Computed values

DFT-LDA gives Fe6TeSe5 [R3] (at 2 GPa) (remark: doubtful: the gap is so narrow that the bands may be crossed or inverted) a calculated band-gap energy of 0.1 eV. HSE06@PBE predicts that indium gallium aluminum phosphide (In2GaAl2P5) [Cm, No. 8] (+2.25% equibiaxial strain in (100)) has a calculated band-gap energy of 2.1 eV. GGA-PBE gives lead hafnium tin oxide (Pb3HfSn2O9) [Cmmm, No. 65] (constrained to the Pb3HfTi2O9 lattice) a calculated band-gap energy of 2.7 eV. GGA-PBE gives ordered W0.375Mo0.625N [P3m1, No. 156] (ε_biax = +3% in the (0001) plane, all other strains zero) a calculated band-gap energy of 0.0 eV. RPBE predicts that RuCo2Si6 [I4/mmm] has a calculated band-gap energy of 0.0 eV. In experiments on GaAs0.25P0.75 (alloy, F-43m), the band gap is 2.12 eV (300 K, indirect, single-crystal epitaxial film, optical measurement). HSE06@PBE predicts that ordered GaAs0.25P0.75 [P-43m, No. 215] has a calculated band-gap energy of 1.9 eV. DFT-LDA predicts that barium strontium tin oxide (Ba4SrSn5O15) [P4/mmm, No. 123] has a calculated band-gap energy of 1.1 eV. GGA-PBE predicts that copper gallium indium selenide (Cu2GaInSe4) [I-4, No. 82] (+1.2% equibiaxial strain in (001)) has a calculated band-gap energy of 0.0 eV. GGA-PBEsol gives cadmium zinc telluride (Cd2ZnTe3) [Imm2, No. 44] (-2% equibiaxial strain in (010)) a calculated band-gap energy of 0.7 eV. In experiments on WO3 (hexagonal, P6/mmm), the band gap is 2.74 eV (nanostructure, UV-vis diffuse reflectance). HSE06@PBE predicts that h-tungsten trioxide [P6/mmm, No. 191] (at 8 gigapascals) has a calculated band-gap energy of 2.3 eV. As measured, unstrained TiO2 (rutile, P42/mnm) has a band gap of 3.0 eV (bulk). GW (G₀W₀@PBE) predicts that rutile TiO2 [P42/mnm] (-1.6% uniaxial strain along [001]) has a calculated band-gap energy of 3.2 eV. Experimentally, Ta2O5 (phase not stated) at ambient pressure has a band gap of 3.9 eV. r2SCAN meta-GGA predicts that lambda-Ta2O5 [Pbam] (at 10 GPa) has a calculated band-gap energy of 2.7 eV. r2SCAN+rVV10 predicts that a two-dimensional crystal of ordered Hg0.5Zn0.5Cl2 (+3% in-plane uniaxial strain perpendicular to the shortest lattice vector) has a calculated band-gap energy of 3.0 eV. HSE06@PBE gives W2Mo2S3Se5 [P3m1, No. 156] (-1.6% equibiaxial strain in (0001)) a calculated band-gap energy of 1.1 eV. When In2Ge2O7 (C2/m) is measured, the band gap is 4.43 eV. HSE06@PBE predicts that pyrochlore indium germanate has a calculated band-gap energy of 3.0 eV. GGA-PBE predicts that TiCoSi [P-62m] (+1% biaxial strain in the (0001) plane, other dimensions held) has a calculated band-gap energy of 0.0 eV.